Calculated properties

| Compound | Space group | Case | Functional | Mean atomic volume [Å³ per atom] | experiment |
|---|---|---|---|---|---|
| Hf5Ge3 | P63/mcm | - | r2SCAN | 19.0 | - |
| GdNi$_7$O$_{12}$ | #204 | - | r2SCAN | 9.2 | - |
| As$_2$TeS$_2$ | #12 | - | rev-vdW-DF2 | 24.1 | - |
| A15 Cr$_3$Si | - | - | PBEsol | 11.1 | volume 11.81 Å³/atom (diffraction) |
| Fe$_7$Ni$_3$ | #123 | - | r2SCAN | 11.5 | - |
| SnB4O7 | Pmn21 | - | r2SCAN | 8.5 | - |
| HfWO$_4$ | #2 | - | r2SCAN | 11.6 | - |
| Li$_4$B$_2$O$_5$ | #29 | - | r²SCAN+rVV10 | 10.6 | - |
| ThNi$_2$ | #65 | - | r2SCAN | 18.1 | ThNi2 (P6/mmm): volume 17.47 Å³/atom (diffraction) |
| Mn2Pd5Sn | Pbam | - | r2SCAN | 15.6 | - |
| MnFeGaO$_4$ | #74 | - | HSE06 | 10.9 | - |
| CsK2Ag3As2 | R-3m | - | r2SCAN | 29.0 | - |
| Bi$_5$Ru$_2$O$_{12}$ | #12 | - | r2SCAN | 14.4 | - |
| Ca$_4$MgGa$_8$O$_{17}$ | #1 | NSP calculation | r²SCAN+U | 11.4 | - |
| PdIn$_2$ | #225 | - | r2SCAN | 21.8 | - |
| Ti3B4 | Immm | - | r2SCAN | 9.7 | - |
| Cs$_2$AgF$_4$ | #64 | - | r2SCAN | 21.2 | Cs2AgF4 (I4/mmm): volume 21.27 Å³/atom (diffraction) |
| β-Li2SO4 | P21/c | - | r2SCAN | 11.7 | volume 11.70 Å³/atom (diffraction) |
| GaRuO4 | Cmmm | - | r2SCAN | 10.4 | - |
| Ti$_3$Bi | #63 | NSP calculation | r2SCAN | 18.5 | - |
| tetragonal BaWO$_4$ | - | - | r²SCAN+U | 16.8 | - |
| NH$_3$ | #198 | - | r²SCAN+rVV10 | 7.3 | - |
| YHfNi | #129 | - | r2SCAN | 21.5 | - |
| TiNbB$_3$ | #63 | - | r2SCAN | 9.7 | - |
| famatinite Cu$_3$SbS$_4$ | - | - | HSE06 | 19.7 | volume 19.49 Å³/atom (diffraction) |
| Ti3Nb3Sn2 | R32 | - | r2SCAN | 18.3 | - |
| Al$_4$V$_2$O$_9$ | #165 | - | r²SCAN+U | 9.1 | - |
| CaLa$_3$MgAlO$_8$ | #38 | - | HSE06 | 12.8 | - |
| SrCa$_2$O$_3$ | #71 | - | r2SCAN | 14.9 | - |
| galena (PbS) | Fm-3m | - | r2SCAN | 26.6 | volume 25.91 Å³/atom (150 K, diffraction) |
| ErMnAl | Imma | - | r2SCAN | 19.4 | - |
| GdUSe4 | Imm2 | - | r2SCAN | 25.1 | - |